DFT results

With HSE03, we obtain for BaMnSb2 in I4/mmm a net moment of 0.0 μB per atom. With DFT-LDA, we obtain for Ba2TiMoO6 in Fm-3m a density of states within about 0.2 eV of the Fermi level of 0.349 states/eV per atom. Calculations on ordered Cd0.5Hg0.5Se in P3m1 with GGA-PBEsol (remark: doubtful) yield an elastic constant C44 of 11.69 GPa, a Poisson's ratio (Hill average) of 0.380, a longitudinal speed of sound in a polycrystal of 3.192 km/s, a transverse speed of sound in a polycrystal of 1.406 km/s and an elastic Debye temperature of 154.4 K. Experimentally, GaAs (F-43m) has a band gap of 1.4 eV (300 K). Calculations on wurtzite gallium(III) arsenide with HSE06@PBE yield a computed smallest direct gap of 1.291 eV. With PET-OMat-S (machine-learned potential), we obtain for Co2Ni2Ru in R-3m (remark: not the ground state; without LO-TO splitting) a top optical phonon of 279 cm⁻¹. With GGA-PBEsol, we obtain for scandium tantalate in Cmmm (at 15 GPa) a computed smallest direct gap of 2.618 eV. Calculations on BaAl2SnO6 in Imm2 with DFT-LDA (remark: doubtful: it includes the strain energy of another functional's geometry) yield an energy of formation of -2.8 eV per atom. With GGA-PBE, we obtain for TaWMo2Si8 in Cmm2 a density of states within about 0.4 eV of the Fermi level of 0.240 states/eV per atom. With MS2, we obtain for MoHfCN in R3m (remark: doubtful: it includes the strain energy of another functional's geometry) an energy of formation of -0.8 eV per atom. With r²SCAN, we obtain for ordered NiGe0.5Si0.5 in P2_1/m (at 2 GPa) a density of states at the Fermi level of 0.248 states/eV per atom. When CuI (F-43m) is measured, the bulk modulus is 36.6 GPa (powder, high-pressure neutron diffraction). Calculations on marshite (copper iodide) with GFN1-xTB (tight binding) yield a bulk modulus of 53 GPa. With PET-OMAD-S (machine-learned potential), we obtain for Cd3Zn3SSe5 in P3m1 a bulk modulus of 57 GPa.